First-principles data

Ga₃InAs₃Sb (P3m1) / DFT (PBEsol) (remark: without LO-TO splitting) / highest Γ-point phonon frequency 254 cm-1
ZrScP₂ (R3̄m), uniaxial strain ε = +1.2% along [0001] / SG4 / mean atomic volume 18.0 A^3/atom
TaCu3Al (Cmcm) / hybrid DFT (HSE06) / calculated band-gap energy 0.00 eV
Ag₃Ti₃Hf₃Hg₂Mg (Cmm2) / DFT (r2SCAN) / unit cell dimension a 4.350 Å / length of lattice vector b 13.08 Å / unit cell dimension c 8.068 Å / ρ_calc 10.33 g/cc / average distance from each atom to its closest neighbor 2.890 Å / shortest center-to-vertex distance in the Mg coordination polyhedron 2.827 Å
ZnV₈ (I4/mmm), uniaxial strain ε = +0.5% along [100] / DFT (PBEsol) / strain energy per atom -0.045 meV/atom / uniaxial stress σ (positive in tension) 0.103 GPa
K4Li2AlGaP4 (I222), at 4 GPa / DFT (PBEsol) / mean atomic volume 20.4 A^3/atom
PbZn₂Se₄ (I4̄2m), same cell size and shape as Zn₂SnSe₄ / SevenNet-0 (machine-learned potential) / compression modulus 33 GPa
MnRhCl6 (C2), spins parallel / rev-vdW-DF2 / mean atomic volume 22.2 A^3/atom
ZrYSbO₆ (P312) / WC / calculated band-gap energy 3.17 eV
AlIrLi2 (I4/mmm) / DFT (r2SCAN) / E_f -0.38 eV/atom
NiGeOS (P4/nmm) / LDA (VWN) / calculated band-gap energy 0.00 eV
C₃H₁₂GaN (R3m) / PBEsol+D3(BJ) / mean atomic volume 8.7 A^3/atom; vs expt.: volume = 9.78 Å³/atom (150 K, diffraction)
Pt₂Ge₂TeSe (P2₁), uniaxial strain ε = -2% along [010] / DFT (PBEsol) / mean atomic volume 19.1 A^3/atom
NbSbO₅ (P4/nmm), same cell size and shape as NbVO₅ / DFT (PBEsol) / compression modulus 130 GPa
Ru₂BaSiP (I4mm) / DFT (r2SCAN) / mean atomic volume 20.2 A^3/atom
Mo₃NbHf₂ (R3̄m) / r2SCAN+rVV10 / N(E) within ~0.2 eV of EF 0.554 states/eV per atom